DFT results

[GGA-PBEsol] monoclinic CuRu5Pt2Zn2 (No. 5): average volume per atom = 14 Å³/atom
[HSE] orthorhombic HgSe (No. 59), (100) slab, 4.3 Å film: CBM depth below vacuum = 3.9 eV
[r2SCAN+SOC] AuInSn (P63mc), neutral Au vacancy, 24-atom cell, from the pure elements (remark: doubtful: it includes the strain energy of another functional's geometry): formation energy = 0.6 eV
[GGA-PBEsol] ordered In0.25Ga0.75Se, neutral Ga monovacancy (site 1 of 3) in a sheet, 32-atom cell: theoretical largest Eg near the Fermi energy = 1.328 eV, theoretical HOMO-LUMO energy gap ΔEHL = 0.000 eV
[r²SCAN] orthorhombic UFeSi (No. 62): lattice parameter a = 7.259 angstrom, b-axis length = 3.855 angstrom, unit-cell edge length c = 6.443 angstrom, crystal density = 11.86 g/cc, ⟨dNN⟩ = 2.456 angstrom, minimum distance between any two atoms = 2.324 angstrom; vs experiment: a = 6.996, b = 4.06, c = 6.856 Å (diffraction, on the paper's own axes)
[GGA-PBEsol] rhombohedral Ti3CrN4 (No. 166), (11-20) slab, 4.5 Å film: work function φ = 3.7 eV
[HSE] monoclinic Pb4SnSe4Te (No. 8), (010) slab, 6.5 Å film: ⟨dNN⟩ = 2.766 angstrom, distance between the top and bottom atomic planes of the slab = 4.507 angstrom, minimum distance between any two atoms = 2.522 angstrom
[r2SCAN+D3(BJ)] Bi2Sb4SeTe8 (Cm), sheet, 2 layers (remark: doubtful): CBM depth below vacuum = 4.2 eV